## NbBO4 (space group I41/amd)
HSE06 results
computed energy band gap: 4.29 eV

## 3R-MoSe2 (space group R3m)
optB86b-vdW results
ΔE_f: -0.68 eV/atom
observed: MoSe2 (P63/mmc): formation enthalpy = -234.2 kJ/mol (powder, 298.15 K, fluorine-combustion calorimetry)

## CaBe2Ge2-type Ni2NdAs2
r2SCAN results
cell volume per atom: 16.5 Å3/atom
observed: volume = 16.15 Å³/atom (diffraction)

## BaAlGeH (space group P3m1)
r2SCAN results
cell volume per atom: 21.5 Å3/atom
observed: volume = 21.32 Å³/atom (300 K, diffraction)

## RuRh5AsP2 (space group Imm2)
r2SCAN results
total magnetic moment per atom: 0.00 μB/atom

## SiC: 4H-SiC with 2 Al and 3 C added, and 2 Si removed, in charge state −1, structure 728aae
r2SCAN results
E − E_initial: -8.61 eV

## Ga4Ni3 (space group P4/mmm)
r2SCAN results
ΔE_f: -0.35 eV/atom

## SrAlGeH (space group P3m1)
r2SCAN results
mass per unit volume: 4.02 g cm⁻³
E_compound − E_competing phases: -60 meV atom⁻¹
cohesive energy (E_coh): 3.51 eV/atom

## YPd2Sb (space group Fm-3m), compare: mixture
RPBE results
V_0 (RPBE): 20.38 Å3/atom
ΔE_f (RPBE): -0.836 eV/atom

## MnV(110) surface (space group P4/nmm), spin-restricted
PBE results
surface energy: 2.84 J/m^2

## Ga2AsP (0.6 µm, 1e15 cm⁻³ doping)
PBEsol results
mixing energy relative to the binary end members: 8.4 meV atom⁻¹

## ZnTe, doped with 10^20.1 cm⁻³ As, grown at 1000 °C with anion share 0.2
r²SCAN results
log₁₀(p/cm⁻³): 20.10
E_A − E_V: 0.0447 eV
decimal logarithm of the compensation charge density in cm⁻³: 16.05
dopant supersaturation: -0.249 eV

## Rh3LaSi (space group Pm-3m)
PBE results
ΔE_f: -0.66 eV/atom

## 4H-SiC, doped with 10^20 cm⁻³ Al, grown at 2000 °C with anion share 0.5 and 10^−1 bar of hydrogen, annealed at 1200 °C
HSE06 defect energies in mass action results
remark: hydrogen from H2 or its compound with the anion, whichever gives it the lower chemical potential
log₁₀(p/cm⁻³): 18.91
dopant supersaturation: 0.00435 eV

## CaLuPd2 (space group P4/mmm)
r2SCAN results
mass per unit volume: 8.54 g cm⁻³
E_compound − E_competing phases: 19 meV atom⁻¹
cohesive energy (E_coh): 4.47 eV/atom
electronic density of states at the Fermi level N(E_F): 0.44 per eV per atom

## Pd4Tb8CaBa3O20 (space group I4)
r2SCAN results
mass per unit volume: 8.21 g cm⁻³
E_compound − E_competing phases: 33 meV atom⁻¹

## CsOsSn4 (space group I4/mcm)
PBE results
total magnetic moment per atom: 0.00 μB/atom

## Mo3Ge4Si2 (space group Pnma), interstitial H
r2SCAN results
binding energy of a single interstitial H atom: -0.80 eV

## Rh(111) at 220 °C with a lattice strain of −2%
RPBE harmonic vibrations results
ν(C–O) of atop CO: 2032 cm-1

## MoV2O8 (space group Cm)
r2SCAN results
mass per unit volume: 3.71 g cm⁻³
E_compound − E_competing phases: 18 meV atom⁻¹
cohesive energy (E_coh): 5.73 eV/atom

## methyl silyl ether Me(tert-Bu)2Si–OMe at 400 °C
B3LYP-D3(BJ) saddle energies with OrbMol vibrations in transition-state theory results
decimal logarithm of the selectivity in favour of oxide: 4.85

## L12 AlPt3(211) surface
PBE results
surface energy: 1.82 J/m^2

## SnLi2S3 (space group Imm2)
HSE06 results
computed minimum direct band gap: 2.70 eV
observed: SnLi2S3 (C2/c): band gap = 2.38 eV

## CsCl-type CaPd (space group Pm-3m), (111) surface
PBE results
work function Φ: 3.16 eV